Simulation summary

(110) MgV$_{2}$Ir$_{3}$ surface (space group P4/mmm), 9.9 Å thick film; SevenNet-0 (machine-learned potential); E$_{surf}$ 1.81 J m⁻²
CsKNa2Te2 (space group C2/m), Hg substituting for Na, 1 in 8; GGA-PBEsol; energy of substitution 1.57 eV
RuNbO$_{4}$ (space group P-42$_{1}$m); GGA-PBEsol; volume per atom 10.9 Å³/atom
(11-20) AlB2-type HfB$_{2}$ surface, 6.3 Å thick film; r²SCAN; average nearest-neighbor distance 1.994 Å; vertical distance between the film's topmost and bottommost nuclei 4.836 Å; shortest interatomic distance 1.746 Å
Ga$_{2}$In$_{6}$Sb$_{5}$PAs$_{2}$ (space group Cm); GGA-PBEsol; alloy formation enthalpy from the Pm parent compounds GaIn$_{3}$P$_{3}$As and GaIn$_{3}$Sb$_{3}$As 15.44 meV atom⁻¹
Bi2Te3-type In$_{2}$Te$_{3}$, selenium incorporated on the indium sublattice (SeIn), 1 out of 14; MACE-MPA-0 (machine-learned potential) (remark: doubtful: it includes the strain energy of another functional's geometry); energy of substitution 0.95 eV
Ba$_{3}$Pt$_{7}$Ga$_{2}$ (space group C2/m); GGA-PBEsol (remark: doubtful: it relaxed to a cell whose proportions differ from the given one's by over 8%); density of states N(E) averaged over approximately E$_{F}$ ± 0.4 eV 0.397 states/eV per atom; polycrystalline shear modulus in the Voigt-Reuss-Hill approximation 51.15 GPa; Hill-averaged Young's modulus 134.6 GPa; elastic tensor component C$_{11}$ 193.9 GPa; elastic tensor component C$_{12}$ 79.04 GPa; elastic tensor component C$_{13}$ 87.33 GPa
Sr$_{2}$Sn$_{3}$O$_{8}$ (space group C2/m); r²SCAN; calculated density 5.605 g cm⁻³; average nearest-neighbor distance 2.127 Å; cell length a 11.95 Å; unit-cell parameter b 6.445 Å; lattice constant c 5.416 Å; lattice parameter β (conventional cell) 110.4 °
Ta$_{3}$V$_{7}$Ge$_{6}$ (space group P-62m), neutral tantalum on the vanadium site (Ta$_{V}$) (5-fold site), supercell size: 32 atoms; HSE; density of states N(E) averaged over approximately E$_{F}$ ± 0.4 eV 0.410 states/eV per atom
(100) GdAu$_{2}$Si$_{2}$ surface (space group I4/mmm), 6.3 Å thick film; HSE12s (remark: doubtful: it includes the strain energy of another functional's geometry); E$_{surf}$ 1.27 J m⁻²
(11-20) PdNiAuIn$_{2}$ surface (space group P3m1), 8.8 Å thick film; MACE-MPA-0 (machine-learned potential); E$_{surf}$ 0.77 J m⁻²
Ga$_{2}$BP$_{3}$ (space group P3m1); PET-OMat-S (machine-learned potential); enthalpy of formation -0.20 eV/atom
RhIrPt2 (space group F222); RPA@r²SCAN; alloy formation enthalpy from the I4/mmm parent compounds RhPt$_{3}$ and RhIr$_{3}$ 34.56 meV atom⁻¹
(10-11) Au$_{2}$Ag$_{3}$ surface (space group R-3m), 9.9 Å thick film; SCAN+rVV10; work function φ 4.74 eV
Ti2Nb3N5 (space group I4/mmm), (110) surface, 6.5 Å film; BEEF-vdW (remark: doubtful: it includes the strain energy of another functional's geometry); E$_{surf}$ 1.35 J m⁻²
CaHf$_{2}$Ir$_{2}$ (space group I4/mmm), scandium incorporated on the hafnium sublattice (ScHf), 1 out of 10; BEEF-vdW (remark: doubtful: it includes the strain energy of another functional's geometry); energy of substitution -0.02 eV
MgVSiO$_{5}$ (space group Cc), neutral vanadium-site vacancy (v$_{V}$), 32-atom supercell, elemental reference states; HSE (remark: doubtful: it includes the strain energy of another functional's geometry); E$_{f}$ 11.21 eV
YbHg$_{2}$, thin (11-20)-oriented layer, film thickness ~10 Å; HSE; work function φ 3.84 eV
CV$_{2}$, thin (110)-oriented layer, approximately 7 Å thick, with Cr on the outermost V sites; TASK (remark: doubtful); magnetic moment 0.54 Bohr magnetons per atom
ScS (space group P6$_{3}$/mmc); rev-vdW-DF2 (remark: doubtful: it includes the strain energy of another functional's geometry); enthalpy of formation -2.11 eV/atom [observed: ScS (Fm-3m): formation enthalpy -413 kJ/mol (powder, 298 K, mass-loss Knudsen effusion)]
kesterite Cu$_{2}$ZnSnS$_{4}$, palladium incorporated on the zinc sublattice (PdZn), 1 out of 4; LDA (remark: doubtful: the moment doesn't fit the electron count, so bands are partly filled on this k-mesh); total spin moment per cell 0.517 Bohr magnetons; maximum atom-resolved spin moment 0.139 Bohr magnetons
L12 Ni$_{3}$In, tin incorporated on the indium sublattice (SnIn), 1 out of 8; BLYP (remark: doubtful: it includes the strain energy of another functional's geometry); energy of substitution -0.15 eV
Ti2TaGe2 (space group P4/mbm), (100) surface, 10.2 Å film; HSE; density of states N(E) averaged over approximately E$_{F}$ ± 0.2 eV 0.553 states/eV per atom
CoPt2Ni (space group R-3m), (11-20) surface, 4.0 Å film; HSE; density of states N(E) averaged over approximately E$_{F}$ ± 0.2 eV 0.268 states/eV per atom; electron spin polarization in an energy window around E$_{F}$ 36.51 %; maximum atom-resolved spin moment 2.408 Bohr magnetons